Experimentally, Cu (Fm-3m) has a density of 8900 kg/m³, or 8.9 g/cm³ (300 K).
Task: estimate the GGA-PBEsol result for Cu (space group I4/mmm, no. 139).
Answer: unit-cell edge length a 2.896 Å, c-axis lattice parameter 2.743 Å, crystal density 9.171 g/cm³ and average nearest-neighbour interatomic distance 2.465 Å

Task: estimate the GGA-PBE result for Mn<sub>4</sub>Ir<sub>3</sub>RhSi<sub>4</sub> (space group Pm, no. 6) (ε_[010] = -1.6%, uniaxial).
Answer: unit-cell edge length a 6.064 Å, lattice parameter b 3.787 Å, c-axis lattice parameter 7.280 Å, crystal density 10.05 g/cm³, average nearest-neighbour interatomic distance 2.445 Å and distance from iridium to the closest atom in its first coordination shell 2.347 Å

Task: estimate the rev-vdW-DF2 result for MnTiO2Br2 (space group Pmm2) (+1% uniaxial strain along [100]).
Answer: unit-cell edge length a 3.477 Å, lattice parameter b 3.777 Å, c-axis lattice parameter 8.560 Å, crystal density 4.352 g/cm³, average nearest-neighbour interatomic distance 2.177 Å and distance from bromine to the closest atom in its first coordination shell 2.509 Å

Task: estimate the r2SCAN meta-GGA result for Sr<sub>2</sub>ZrSnO<sub>6</sub> (space group I4/m, no. 87) ((001) in-plane biaxial strain of +1.5%).
Answer: unit-cell edge length a 5.829 Å, c-axis lattice parameter 8.206 Å, crystal density 5.732 g/cm³, average nearest-neighbour interatomic distance 2.181 Å, distance from zirconium to the closest atom in its first coordination shell 2.065 Å and maximum distance from Zr to its first-shell neighbors 2.108 Å

Task: estimate the r2SCAN meta-GGA result for AlBNSb (space group Cm, no. 8) (ε_[010] = -2.25%, uniaxial).
Answer: unit-cell edge length a 16.82 Å, lattice parameter b 3.050 Å, c-axis lattice parameter 4.901 Å, crystal density 4.600 g/cm³, average nearest-neighbour interatomic distance 1.863 Å and distance from antimony to the closest atom in its first coordination shell 2.247 Å

Experimentally, unstrained CaMgC2O6 (dolomite, R-3) has a = 4.807, c = 16.003 Å (single crystal) and a density of 2.85 g/cm³ (298 K).
Task: estimate the GGA-PBEsol result for dolomite CaMgC2O6 (space group R-3) (-2.4% biaxial strain in the (0001) plane).
Answer: unit-cell edge length a 4.703 Å, c-axis lattice parameter 16.30 Å, crystal density 2.943 g/cm³, average nearest-neighbour interatomic distance 1.472 Å, distance from calcium to the closest atom in its first coordination shell 2.340 Å and maximum distance from Ca to its first-shell neighbors 2.340 Å

Experiment gives unstrained WSi2 (MoSi2 type, I4/mmm) a = 3.212, c = 7.835 Å. Experiment gives unstrained WSi2 (tetragonal, I4/mmm) a density of 9.87 g/cm³ (theoretical density).
Q: What does GGA-PBEsol give for tetragonal WSi<sub>2</sub> (space group I4/mmm, no. 139) (ε_[110] = +1.2%, uniaxial)?
A: The unit-cell edge length a is 3.221 Å, the c-axis lattice parameter is 7.806 Å, the crystal density is 9.843 g/cm³, the average nearest-neighbour interatomic distance is 2.591 Å, the distance from silicon to the closest atom in its first coordination shell is 2.583 Å and the maximum distance from Si to its first-shell neighbors is 2.645 Å.

Q: What does r2SCAN meta-GGA give for In<sub>2</sub>NSb (space group R3m, no. 160) (ε_[11-20] = -0.75%, uniaxial)?
A: The unit-cell edge length a is 3.952 Å, the c-axis lattice parameter is 21.46 Å, the crystal density is 6.305 g/cm³, the average nearest-neighbour interatomic distance is 2.349 Å, the distance from antimony to the closest atom in its first coordination shell is 2.760 Å and the maximum distance from Sb to its first-shell neighbors is 2.929 Å.

Q: What does DFT-LDA give for GeSiO<sub>4</sub> (space group P2<sub>1</sub>, no. 4) ((001) in-plane biaxial strain of +3%)?
A: The unit-cell edge length a is 5.040 Å, the lattice parameter b is 5.067 Å, the c-axis lattice parameter is 6.883 Å, the crystal density is 3.112 g/cm³, the average nearest-neighbour interatomic distance is 1.657 Å and the distance from oxygen to the closest atom in its first coordination shell is 1.611 Å.

As measured, Ga2O3 (R-3c) has a = 4.979, c = 13.429 Å (α (corundum type), 297 K, X-ray diffraction) and a density of 6.46 g/cm³ (α).
Task: estimate the GGA-PBEsol result for alpha-Ga2O3 (space group R-3c).
Answer: unit-cell edge length a 4.998 Å, c-axis lattice parameter 13.44 Å, crystal density 6.425 g/cm³, average nearest-neighbour interatomic distance 1.929 Å, distance from oxygen to the closest atom in its first coordination shell 1.929 Å and maximum distance from O to its first-shell neighbors 2.076 Å

Q: What does GGA-PBE give for WSiC<sub>2</sub> (space group P3m1, no. 156) ((0001) in-plane biaxial strain of -3%)?
A: The unit-cell edge length a is 3.011 Å, the c-axis lattice parameter is 11.34 Å, the crystal density is 8.800 g/cm³, the average nearest-neighbour interatomic distance is 1.913 Å, the distance from silicon to the closest atom in its first coordination shell is 1.848 Å and the maximum distance from Si to its first-shell neighbors is 1.925 Å.

Q: What does PBE+U give for Ag<sub>2</sub>NiSi<sub>2</sub>O<sub>6</sub> (space group Fdd2, no. 43)?
A: The unit-cell edge length a is 7.722 Å, the lattice parameter b is 21.90 Å and the c-axis lattice parameter is 7.239 Å.

Q: What does r2SCAN meta-GGA give for SnSi<sub>4</sub>CGe<sub>4</sub> (space group Cm, no. 8)?
A: The unit-cell edge length a is 12.80 Å, the lattice parameter b is 3.794 Å, the c-axis lattice parameter is 9.372 Å, the crystal density is 4.472 g/cm³, the average nearest-neighbour interatomic distance is 2.239 Å and the lattice angle β of the conventional cell is 119.5 degrees.

In the lab, unstrained CdSiO3 (orthorhombic) shows a density of 4.93 g/cm³ (298 K).
Task: estimate the GGA-PBE result for CdSiO<sub>3</sub> (space group C2/m, no. 12) ((100) in-plane biaxial strain of -4.5%).
Answer: unit-cell edge length a 16.92 Å, lattice parameter b 2.860 Å, c-axis lattice parameter 5.801 Å, crystal density 4.459 g/cm³, average nearest-neighbour interatomic distance 1.745 Å and distance from cadmium to the closest atom in its first coordination shell 2.165 Å

Q: What does GGA-PBEsol give for MnCr<sub>2</sub>S<sub>4</sub> (space group C2/m, no. 12) (ε_[010] = -1.2%, uniaxial)?
A: The unit-cell edge length a is 12.44 Å, the lattice parameter b is 3.370 Å, the c-axis lattice parameter is 5.933 Å, the crystal density is 4.375 g/cm³, the average nearest-neighbour interatomic distance is 2.339 Å and the distance from manganese to the closest atom in its first coordination shell is 2.410 Å.

Task: estimate the GGA-PBE result for SnSiO<sub>4</sub> (space group Cc, no. 9) (ε_[100] = -1.5%, uniaxial).
Answer: unit-cell edge length a 12.06 Å, lattice parameter b 9.100 Å, c-axis lattice parameter 5.123 Å, crystal density 2.712 g/cm³, average nearest-neighbour interatomic distance 1.739 Å and distance from silicon to the closest atom in its first coordination shell 1.625 Å

Q: What does GGA-PBEsol give for TaWMo2N4 (space group P3m1) (-1% uniaxial strain along [0001])?
A: The unit-cell edge length a is 2.857 Å, the c-axis lattice parameter is 22.64 Å, the crystal density is 12.71 g/cm³, the average nearest-neighbour interatomic distance is 2.166 Å, the distance from molybdenum to the closest atom in its first coordination shell is 2.149 Å and the maximum distance from Mo to its first-shell neighbors is 2.181 Å.

Task: estimate the PBE+U result for Sc<sub>2</sub>V<sub>3</sub>InO<sub>9</sub> (space group P6<sub>3</sub>cm, no. 185).
Answer: unit-cell edge length a 5.891 Å and c-axis lattice parameter 12.00 Å

Task: estimate the GGA-PBE result for K<sub>2</sub>AgF<sub>4</sub> (space group C2/m, no. 12).
Answer: unit-cell edge length a 12.05 Å, lattice parameter b 3.581 Å, c-axis lattice parameter 6.690 Å, crystal density 3.480 g/cm³, average nearest-neighbour interatomic distance 2.341 Å and lattice angle β of the conventional cell 120.0 degrees

Q: What does r2SCAN meta-GGA give for Sc<sub>2</sub>InGaO<sub>6</sub> (space group R3, no. 146) (ε_[1-100] = +1.5%, uniaxial)?
A: The unit-cell edge length a is 5.338 Å, the c-axis lattice parameter is 14.12 Å, the crystal density is 5.355 g/cm³, the average nearest-neighbour interatomic distance is 2.022 Å, the distance from gallium to the closest atom in its first coordination shell is 1.952 Å and the maximum distance from Ga to its first-shell neighbors is 2.112 Å.

Q: What does GGA-PBEsol give for InGa<sub>4</sub>AlAs<sub>6</sub> (space group P3m1, no. 156) (ε_[0001] = -0.5%, uniaxial)?
A: The unit-cell edge length a is 4.043 Å, the c-axis lattice parameter is 19.94 Å, the crystal density is 5.120 g/cm³, the average nearest-neighbour interatomic distance is 2.464 Å, the distance from arsenic to the closest atom in its first coordination shell is 2.445 Å and the maximum distance from As to its first-shell neighbors is 2.620 Å.

Task: estimate the PBE+U result for Na6Ni2O5 (space group P42/mnm).
Answer: unit-cell edge length a 6.057 Å and c-axis lattice parameter 10.80 Å

Task: estimate the GGA-PBE result for GeSi<sub>2</sub>O<sub>6</sub> (space group C2, no. 5) ((001) in-plane biaxial strain of +2%).
Answer: unit-cell edge length a 8.983 Å, lattice parameter b 5.105 Å, c-axis lattice parameter 5.533 Å, crystal density 2.942 g/cm³, average nearest-neighbour interatomic distance 1.645 Å and distance from germanium to the closest atom in its first coordination shell 1.753 Å

As measured, H3AlO3 (P212121) has a = 5.063 Å (neutron diffraction, on the paper's own axes). As measured, unstrained H3AlO3 (phase not stated) has a density of 2420 kg/m³, or 2.42 g/cm³ (298 K).
Task: estimate the GGA-PBE result for H3AlO3 (space group P212121) (+1% biaxial strain in the (001) plane).
Answer: unit-cell edge length a 5.167 Å, lattice parameter b 5.208 Å, c-axis lattice parameter 7.278 Å, crystal density 2.645 g/cm³, average nearest-neighbour interatomic distance 1.127 Å and distance from hydrogen to the closest atom in its first coordination shell 0.985 Å